Computed values

Crystal; Symmetry; Functional; Result; observed
BaTeF6; C2/m; r2SCAN; atomic volume 25.4 Å3/atom; BaTeF6 (Fdd2): volume 16.11 Å³/atom (diffraction)
HfPdAg; P4/nmm; r2SCAN; N(E_F) 0.30 per eV per atom; -
Na₂Sn₃F₈; P1; r2SCAN; atomic volume 17.4 Å3/atom; -
Ca₇Pt₂Au₂; Imm2; r2SCAN; "ε_2 at 3 eV excluding the intraband (Drude) term 4.1; ε_2 at 5 eV excluding the intraband (Drude) term 4.6"; -